Task: estimate the hybrid DFT (HSE06) result for silver zinc indium sulfide (AgZn2InS4) in I-4, #82.
Answer: calculated least direct gap 2.14 eV

Task: estimate the hybrid DFT (HSE06) result for ⅔ CF3 + ⅓ P on Ge(111).
Answer: ionisation potential 6.28 eV and electron affinity 5.53 eV

Task: estimate the VASP (PBE, half hole) result for the dimerized H2N–Si(NH)–Si–H surface strained by +1.5%.
Answer: N 1s shift 0.11 eV, Si 2p shift of the left atom 0.76 eV and Si 2p shift of the right atom 0.07 eV

Task: estimate the DFT code (PBEsol) result for HfO2: polar orthorhombic HfO2 with 2 Si and 2 H added, and 2 Hf removed, structure a02903.
Answer: energy from the start -2.27 eV

Task: estimate the r2SCAN+rVV10 result for LaPdBi in P63/mmc.
Answer: density 9.56 g/cm³, cohesive energy 4.77 eV/atom and states at Fermi level 0.12 per eV per atom

Task: estimate the r2SCAN+rVV10 result for YOF (yttrium oxide fluoride) in P-3m1, #164.
Answer: density 5.18 g/cm³, energy above competing phases 28 meV/atom and cohesive energy 6.93 eV/atom
As measured, YOF (phase not stated) has a density of 5.18 g/cm³.

Q: What does r2SCAN+D4 give for gallium aluminum sulfide (GaAlS3) in C2/m, #12?
A: The net moment is 0.00 μB per atom.

Q: What does r2SCAN+rVV10 give for K2ZnI4 (dipotassium tetraiodozincate) in P21/m, #11?
A: The density is 3.87 g/cm³, the energy above competing phases is -10 meV/atom and the cohesive energy is 2.60 eV/atom.

Q: What does r2SCAN+rVV10 give for the (100) surface of LaRhSi in P213?
A: The work function is 3.34 eV.

Q: What does DFT (r2SCAN) give for O3-ScNaO2 in R-3m, #166?
A: The volume is 11.6 Å³ per atom.
Experiment gives it a volume of 11.77 Å³/atom (diffraction).

Task: estimate the DFT code (PBE) result for Ga4PSb3 on Ga3InAs4 at +1% strain, cation first (remark: positive if it keeps its carrier in the second material).
Answer: valence band offset -0.500 eV and conduction band offset 0.275 eV

Q: What does DFT-PBE give for C40 TaSi2 in P6222?
A: The density is 8.95 g/cm³, the energy above competing phases is -151 meV/atom, the cohesive energy is 6.23 eV/atom and the states at Fermi level is 0.36 per eV per atom.
Experimentally, it has a density of 9.14 g/cm³ (given as specific gravity).

Task: estimate the DFT (r2SCAN) result for lead titanium fluoride (PbTiF6) in R-3, #148.
Answer: calculated least direct gap 4.85 eV

Q: What does VASP (PBEsol) give for a solid solution of 30 mol% MoS2 in WS2, Nb-doped at a level of 10^20.56 cm⁻³, grown under hydrogen (10^−4 bar, 900 °C, anion share 1) and thermally annealed at 550 °C (remark: hydrogen from H2 or its compound with the anion, whichever gives it the lower chemical potential)?
A: The supersaturation is -0.127 eV.

Q: What does hybrid DFT (HSE06) give for Tl2SiF6 (thallium fluorosilicate) in Fm-3m, #225?
A: The calculated least direct gap is 6.12 eV.

Task: estimate the DFT (r2SCAN) result for lithium gallium oxide (Li3GaO3) in C2221, #20.
Answer: net moment 0.00 μB per atom